Calculated properties

Task: estimate the HSE06@PBE result for a (110)-oriented surface of AlSb [F-43m] (film 8.8 angstroms in thickness).
Answer: IP 5.17 eV
In the lab, the (110) surface of AlSb (F-43m) shows an ionisation energy of 5.22 eV ((110) face).

Task: estimate the GGA-PBEsol result for S substituting for I in KIF4 [Fmmm] (1 in 4).
Answer: substitutional energy 0.82 eV

Q: What does SevenNet-0 (machine-learned potential) give for a neutral niobium-on-ruthenium antisite (Nb_Ru) in L12 NbRu3 (32-atom simulation cell, Ru-rich chemical potentials)?
A: The ΔE_f is 0.54 eV.

Task: estimate the GGA-PBEsol result for a thin (111)-oriented layer of Ni3Fe (thickness of about 8 Å, with substitution of the outermost Ni by Pt) (remark: doubtful).
Answer: magnetization M 0.26 Bohr magnetons per atom

Task: estimate the GGA-PBEsol result for CuS2 [Pa-3].
Answer: mean density of states in a window of roughly ±0.4 eV centred on E_F 0.491 states/eV per atom

Task: estimate the HSEsol result for substitutional mercury on the indium site (Hg_In) (site 1 of 7) in In7As6Sb [R3m] (doped with 14.3% mercury) (remark: doubtful).
Answer: total spin moment per cell 0.250 μB and maximum local spin moment 0.105 μB

Q: What does PET-OMat-S (machine-learned potential) give for Pb4Ga2NbVO12 [I4/mmm]?
A: The cell volume per atom is 12.6 Å^3/atom.

Q: What does MACE-MPA-0 (machine-learned potential) give for Y3Ga2InN6 [Cm]?
A: The cell volume per atom is 13.1 Å^3/atom.